First-principles data

Task: estimate the DFT (PBEsol) result for Ta2RhCu in I4/mmm.
Answer: resistivity at 300 K 21.1 μΩ cm

Task: estimate the DFT (PBEsol) result for Ta2RuCu in P4mm, no. 99.
Answer: resistivity at 300 K 23.4 μΩ cm

Task: estimate the DFT (PBEsol) result for AgAl in Pmmn, no. 59.
Answer: resistivity at 300 K 6.4 μΩ cm

As measured, Pd (Fm-3m) has a resistivity of 10.8 μΩ cm (bulk value).
Q: What does r2SCAN meta-GGA give for palladium in Fm-3m, no. 225?
A: The resistivity at 300 K is 9.7 μΩ cm.

As measured, NbC (Fm-3m) at ambient pressure has a resistivity of 50 μΩ cm (298 K, approximate value, very pure stoichiometric carbide).
Task: estimate the DFT (PBEsol) result for rock-salt niobium(IV) carbide (at 6 gigapascals).
Answer: resistivity at 300 K 16.2 μΩ cm

When unstrained ZrAs (P63/mmc) is measured, the resistivity is 393 μΩ cm (powder, 300 K, four-lead).
Task: estimate the DFT (PBEsol) result for TiP-type zirconium monoarsenide (+2% (0001) biaxial strain, out-of-plane dimension fixed).
Answer: resistivity at 300 K 35.9 μΩ cm

As measured, Al (Fm-3m) at ambient pressure has a resistivity of 2.65 μΩ cm (293 K).
Task: estimate the r2SCAN meta-GGA result for face-centered cubic aluminium (at 15 gigapascals).
Answer: resistivity at 300 K 1.2 μΩ cm

Q: What does DFT (PBEsol) give for α-NbPd3?
A: The resistivity at 300 K is 12.6 μΩ cm.